Simulation summary

crystal, symmetry, case, functional, remark, ΔEf [eV per atom], experiment
GeBiSbTe4, "R3m, no. 160", -, LAK, doubtful: it includes the strain energy of another functional's geometry, -0.02, -
Bi4O4IBr3, "Pm, no. 6", -, DFT (LDA), doubtful: it includes the strain energy of another functional's geometry, -1.15, -
Mn3Sn, "P63/mmc, no. 194", -, MACE-MPA-0 (machine-learned potential), -, 0.09, -
Cd10SeSTe8, Pm, -, revPBE+D3(BJ), doubtful: it includes the strain energy of another functional's geometry, -0.31, -
cadmium diphosphide, "I4122, no. 98", -, PET-OMAD-S (machine-learned potential), -, -0.11, -
Cr2MoWN4, Fmm2, -, DFT (LDA), doubtful, -0.77, -
WReSe4, "Cm, no. 8", -, PET-OMat-S (machine-learned potential), doubtful: it includes the strain energy of another functional's geometry, -0.32, -
Cd3Ag5Zn8, "Pm-3m, no. 221", -, PET-OMat-S (machine-learned potential), -, 0.01, -
Ta2VC3, Immm, -, DFT-PBE, -, -0.58, -
BaSr3Cu2O6, "C2, no. 5", -, DFT-PBE, doubtful: it includes the strain energy of another functional's geometry, -2.02, -
LaNi2P2, "I4/mmm, no. 139", -, DFT-r2SCAN, -, -1.06, -
MgZnO2, "P3m1, no. 156", -, rSCAN, doubtful: it includes the strain energy of another functional's geometry, -2.31, -
GeSb2S2Te2, "R3m, no. 160", "nanosheet, 1L", rev-vdW-DF2, -, -0.17, -
NaAg3Ge2S6, P1, -, DFT-PBE, -, -0.38, -
InB2Al3N6, P1, -, PET-OMat-S (machine-learned potential), -, -0.93, -
petříčekite (copper diselenide), -, -, PET-OMAD-S (machine-learned potential), -, -0.11, "formation enthalpy = -43.1 kJ/mol (at 298 K, by calorimetry)"
K2Ba3Sr3, "R3m, no. 160", -, SevenNet-l3i5 (machine-learned potential), -, 0.09, -
SnGe5C6, "P31m, no. 157", -, DFT (LDA), -, 0.47, -
ScTaRu2, "Fm-3m, no. 225", -, DFT (LDA), doubtful: it includes the strain energy of another functional's geometry, -0.63, -
Ba2SbVO6, "Pm, no. 6", -, DFT-r2SCAN, doubtful: it includes the strain energy of another functional's geometry, -2.45, -
GaAlN2, "P3m1, no. 156", -, DFT-PBE, -, -0.93, -
CaSiGe, R3m, -, DFT-r2SCAN, -, -0.48, -
V12FeCoNi2, "Fm-3, no. 202", -, AM05, -, -0.19, -
W2MoTe2S2Se2, -, nanosheet, DFT-PBEsol, -, -0.55, -